First-principles data

According to r²SCAN shifted to the HSE06 gap with spin–orbit coupling, Bi2N2Se3 (P-1) has a 589 nm refractive index along an indicatrix axis inclined at 39° to a of 3.14, a n(589 nm) at 25° from the b axis of 3.26 and an index of refraction at 589 nm for light polarized 35° from the c-axis of 3.07. At the r2SCAN level, Sn2PtNiTi2 (#6) shows a m*_DOS (electrons) of 1.1 m0, an effective DOS N_c (T = 300 K) of 3e+19 cm⁻³, a gap to the next-higher conduction band of 0.24 eV, a hole eff. mass of 1.8 m0, a density-of-states mass m_d* for holes of 2.9 m0 and an effective density of states in the valence band at 300 K of 1.2e+20 cm⁻³. According to r2SCAN, Li4Au2PbSn (P-4m2) has a heat of formation of -0.50 eV per atom. According to r2SCAN, Ni5ZnAl6 (Cmmm) has a C_abs/V of a small sphere in water (400–700 nm) of 16 μm²/μm³ and a C_abs/V of a small sphere in water (700–1350 nm) of 9.0 μm²/μm³. At the r2SCAN level, RuBiAsO (P4/nmm) shows a mean Bader effective charge Q_B of Ru of -0.12 e, a mean Bader effective charge Q_B of Bi of 1.69 e, a mean Bader effective charge Q_B of As of -0.33 e and a mean Bader effective charge Q_B of O of -1.24 e. According to r2SCAN, NaEuSiO4 (Pnma) has a volume of 13.6 Å³/atom. According to r2SCAN, Fe3Cr12S20 (P-1) has a Fe 3d partial density of states at the Fermi level per eV per Fe atom of 0.61, a Cr 3d partial density of states at the Fermi level per eV per Cr atom of 0.30 and a S 3p partial density of states at the Fermi level per eV per S atom of 0.069. At the r2SCAN level, Cd3Lu (#63) shows a volume of 22.4 Å³/atom. Experiment gives it a volume of 22.39 Å³/atom (diffraction). According to r²SCAN+rVV10, C10H9N3O2S (#2) has an electron effective mass of 5.30 m0. According to r2SCAN, NiCo4Cr (#123) has a mean atoms-in-molecules (AIM) basin volume for Cr of 10.4 Å3, a mean atoms-in-molecules (AIM) basin volume for Co of 10.9 Å3 and a mean atoms-in-molecules (AIM) basin volume for Ni of 10.9 Å3. According to r2SCAN, NdNiAl4 (Cmcm) has a bulk modulus of 94 GPa. At the r2SCAN level, Ba2Cu6P3 (P-62m) shows a plasma frequency ω_p of 2.40 eV, a root-mean-square Fermi velocity of 5.94 ×10⁵ m/s, a product of resistivity and mean free path of 51.7 ×10⁻¹⁶ Ω m², a lowest Drude plasma frequency of 1.16 eV, a largest principal plasma frequency of 3.82 eV and a ρλ product along the best axis of 21.2 ×10⁻¹⁶ Ω m². According to r2SCAN, Sr3In2Sn9 (Immm) has a hyperbolic bandwidth of 0.00 eV and an average interband dielectric loss factor ε″ over the 800–2500 nm band of 57. At the HSE06 level, SnZnAg2Te3S (#8) shows a calculated electronic band gap of 0.46 eV. At the r2SCAN level, Ir5MnNb2 (#38) shows a Mn–Ir nearest-neighbor distance of 2.67 Å, a distance between nearest iridium atoms of 2.71 Å and a Nb–Ir nearest-neighbor distance of 2.73 Å. According to r²SCAN+rVV10 shifted to the HSE06 gap, CaTe2 (#205) has a zero-frequency electronic refractive index of 2.52, an electronic contribution to the dielectric constant of 6.36, an optical constant n at 589 nm of 2.81, a direct absorption onset at α = 1 μm⁻¹ of 2.64 eV, a calculated absorption edge offset above E_g of 0.05 eV and a direct absorption onset at α = 10 μm⁻¹ of 2.78 eV.